With DFT-r2SCAN, we obtain for Co1 Nb1 Pt6 (space group C2/m) a quadrupole coupling size (Co) of 47.4 MHz and a highest NQR line (Co) of 10.1 MHz.
With DFT-r2SCAN, we obtain for Ir3 Mn1 Sc2 (space group P63/mmc) a quadrupole coupling size (Mn) of 40.9 MHz and a highest NQR line (Mn) of 12.3 MHz.
With r2SCAN+rVV10, we obtain for C13H20ClGaN2O2 (space group P-1) a quadrupole coupling size (Cl) of 28.2 MHz and a highest NQR line (Cl) of 14.2 MHz.
Calculations on Al3 Au1 Sc3 Si2 (space group P-62m) with DFT-r2SCAN yield a quadrupole coupling size (Al) of 1.77 MHz, a highest NQR line (Al) of 0.532 MHz, a field gradient Vzz (Si) of -2.39 ×10²¹ V/m² and a field gradient's asymmetry (Si) of 0.00.
With DFT-r2SCAN, we obtain for CaAl2TeO6 (space group C2/c) a quadrupole coupling size (Al) of 8.83 MHz, a highest NQR line (Al) of 2.37 MHz, a field gradient Vzz (Te) of -39.0 ×10²¹ V/m² and a field gradient's asymmetry (Te) of 0.53.
Calculations on Ag1 Gd1 Pb1 S3 (space group C2/m) with DFT-r2SCAN yield a quadrupole coupling size (Gd) of 58.1 MHz and a highest NQR line (Gd) of 29.4 MHz.
Calculations on LaEuGe2O7 (space group C2) with DFT-r2SCAN yield a quadrupole coupling size (Ge) of 31.6 MHz and a highest NQR line (Ge) of 5.24 MHz.
Calculations on C4H4F3LiO6S (space group P21/c) with r2SCAN+rVV10 yield a quadrupole coupling size (S) of 1.40 MHz and a highest NQR line (S) of 0.709 MHz.
Calculations on C7H9Cl4Hg2NO (space group P-1) with r2SCAN+rVV10 yield a quadrupole coupling size (O) of 9.90 MHz and a highest NQR line (O) of 2.63 MHz.
Calculations on AlB2-type CaGa2 (space group P6/mmm) with DFT-r2SCAN yield a quadrupole coupling size (Ga) of 22.1 MHz and a highest NQR line (Ga) of 11.0 MHz. In the lab, CaGa2 (P63/mmc) shows a quadrupole coupling of 18.3 MHz (for Ga, for ⁶⁹Ga, by nuclear magnetic resonance, on a powder).
Calculations on As1 Cl6 K1 Rb1 (space group P312) with r2SCAN+rVV10 yield a quadrupole coupling size (K) of 2.52 MHz, a highest NQR line (K) of 1.26 MHz, a field gradient Vzz (As) of 0.089 ×10²¹ V/m², a field gradient's asymmetry (As) of 0.00, a quadrupole coupling size (As) of 0.670 MHz and a highest NQR line (As) of 0.335 MHz.
With DFT-r2SCAN, we obtain for As1 P1 Zr1 (space group Pnma) a quadrupole coupling size (As) of 174 MHz, a highest NQR line (As) of 87.1 MHz, a field gradient Vzz (P) of -1.79 ×10²¹ V/m² and a field gradient's asymmetry (P) of 0.90.
Calculations on C12H12IN3O (space group P-1) with r2SCAN+rVV10 yield a quadrupole coupling size (I) of 1936 MHz and a highest NQR line (I) of 581 MHz.
Calculations on BaCuZnGe2 (space group I-4m2) with DFT-r2SCAN yield a quadrupole coupling size (Cu) of 5.26 MHz, a highest NQR line (Cu) of 2.63 MHz, a field gradient Vzz (Zn) of -1.70 ×10²¹ V/m², a field gradient's asymmetry (Zn) of 0.00, a quadrupole coupling size (Zn) of 5.03 MHz and a highest NQR line (Zn) of 1.51 MHz.
With r2SCAN+rVV10, we obtain for C15H11Br2N3Zn (space group C2/c) a quadrupole coupling size (Br) of 161 MHz and a highest NQR line (Br) of 80.9 MHz.
Calculations on Mg5PdZn2 (space group I4/mcm) with DFT-r2SCAN yield a quadrupole coupling size (Zn) of 12.2 MHz and a highest NQR line (Zn) of 3.65 MHz.
With DFT-r2SCAN, we obtain for Cu1 Ge1 Sc1 (space group Pnma) a quadrupole coupling size (Cu) of 6.26 MHz, a highest NQR line (Cu) of 3.25 MHz, a field gradient Vzz (Ge) of 7.03 ×10²¹ V/m², a field gradient's asymmetry (Ge) of 0.27, a quadrupole coupling size (Ge) of 33.3 MHz and a highest NQR line (Ge) of 5.52 MHz.
With DFT-r2SCAN, we obtain for In1 Mo4 S8 (space group F-43m) a quadrupole coupling size (Mo) of 1.44 MHz and a highest NQR line (Mo) of 0.408 MHz.
Calculations on Al1 Cu1 P2 Se6 (space group R3) with r2SCAN+rVV10 yield a quadrupole coupling size (Al) of 0.638 MHz and a highest NQR line (Al) of 0.191 MHz.
With DFT-r2SCAN, we obtain for Ca2 Lu1 O6 Re1 (space group P21/c) a quadrupole coupling size (Lu) of 899 MHz, a highest NQR line (Lu) of 184 MHz, a field gradient Vzz (Re) of -20.3 ×10²¹ V/m², a field gradient's asymmetry (Re) of 0.18, a quadrupole coupling size (Re) of 954 MHz and a highest NQR line (Re) of 284 MHz.
With r2SCAN+rVV10, we obtain for Br2 Ce1 Cl4 Tl2 (space group C2/m) a quadrupole coupling size (Br) of 28.7 MHz, a highest NQR line (Br) of 14.4 MHz, a field gradient Vzz (Cl) of 1.35 ×10²¹ V/m², a field gradient's asymmetry (Cl) of 0.52, a quadrupole coupling size (Cl) of 2.66 MHz and a highest NQR line (Cl) of 1.39 MHz.
Calculations on SrPt2Ga2 (space group I4/mmm) with DFT-r2SCAN yield a quadrupole coupling size (Ga) of 5.22 MHz and a highest NQR line (Ga) of 2.61 MHz.
Calculations on KAu2SbS4 (space group I222) with r2SCAN+rVV10 yield a quadrupole coupling size (Sb) of 17.0 MHz, a highest NQR line (Sb) of 4.64 MHz, a field gradient Vzz (S) of 16.9 ×10²¹ V/m², a field gradient's asymmetry (S) of 0.92, a quadrupole coupling size (S) of 28.3 MHz and a highest NQR line (S) of 16.0 MHz.
With DFT-r2SCAN, we obtain for Mg2Pd3Cu (space group P-3m1) a quadrupole coupling size (Cu) of 1.52 MHz and a highest NQR line (Cu) of 0.762 MHz.